Calculated properties

We ran HSE06+D3(BJ) on monoclinic N2Te3O2 in No. 15 and found that its ΔH_f is 0.32 eV atom⁻¹. When Ba2CuS3 in Immm is calculated with MACE-MPA-0 (machine-learned potential) (remark: without LO-TO splitting), the top zone-centre optical mode is 282 cm^-1. We ran r²SCAN+SOC on orthorhombic RuIr3 in No. 47 and found that its ΔH_f is -0.03 eV atom⁻¹. When trigonal Sr2CN2F2 in No. 164 is calculated with PBEsol, the G_Hill is 17.14 GPa, the Young's modulus (Voigt–Reuss–Hill average) is 47.36 GPa, the C11 is 97.99 GPa, the C12 is 42.56 GPa and the C13 is 50.29 GPa. We ran HSE06+D3(BJ) on HfPt4Se9Te in P3m1 (+2.4% biaxial strain in the (0001) plane) and found that its calculated band gap E_g is 0.00 eV. We ran r²SCAN+rVV10+SOC on orthorhombic BaSi6N8O in No. 44 (biaxially strained by -2.4% in the (001) plane) and found that its volume is 11.4 Å³/atom. We ran r2SCAN on orthorhombic NbRuIrCo in No. 47 (4.5 GPa) and found that its near-Fermi-level density of states (DOS, window half-width ≈ 0.2 eV) is 0.761 states/eV per atom and its Fermi velocity averaged over the Fermi surface is 4.350 10⁵ m/s. We ran GLLB-SC on alpha-NaFeO2-type SrHfN2 and found that its calculated band gap E_g is 1.76 eV. When L21 TiMn2Si is calculated with r2SCAN (remark: doubtful), the near-Fermi-level density of states (DOS, window half-width ≈ 0.2 eV) is 0.641 states/eV per atom, the Fermi velocity averaged over the Fermi surface is 2.530 10⁵ m/s, the spin polarisation in the vicinity of the Fermi level is -99.56 % and the maximum spin magnetic moment on a single atom is 1.359 μ_B. We ran PBEsol on tetragonal BaCa2PSb in No. 99 and found that its volume is 36.7 Å³/atom. When K3Zn2F7 in I4/mmm (+2.4% biaxial strain in the (100) plane) is calculated with r2SCAN, the total energy per atom referenced to zero strain is 5.833 meV per atom and the average in-plane stress (σ_xx + σ_yy)/2 (tensile > 0) is 2.554 GPa. When orthorhombic CN in No. 58 (-1% [010] uniaxial strain) is calculated with HSE06, the cell parameter a is 3.924 Å, the b-axis lattice constant is 5.210 Å, the cell length c is 2.358 Å, the density is 3.586 g/cm3, the ⟨d_NN⟩ is 1.422 Å and the shortest center-to-vertex distance in the C coordination polyhedron is 1.422 Å. Measurements on CN (Pnnm) find a = 3.935 Å (single crystal, synchrotron single-crystal XRD, on the paper's own axes). We ran PBEsol+SOC on cubic NbFeSb in No. 216 (biaxially strained by -1% in the (001) plane) and found that its calculated E_g (direct) is 1.169 eV. We ran r2SCAN on tetragonal Ag2Pt5Cu in No. 139 and found that its resistivity ρ at 300 K is 7.9 μΩ cm. We ran PBEsol on MgGa2PbN4 in I-42m and found that its C13 is 115.8 GPa, its C33 is 210.4 GPa, its C44 is 98.98 GPa, its Poisson's ratio (Voigt–Reuss–Hill average) is 0.291, its polycrystalline longitudinal elastic wave velocity v_l is 5.903 km/s and its transverse elastic wave velocity in the polycrystal is 3.203 km/s. When orthorhombic Mg3Hf2TiIr3Al3 in No. 44 is calculated with MACE-MPA-0 (machine-learned potential), the volume is 16.2 Å³/atom.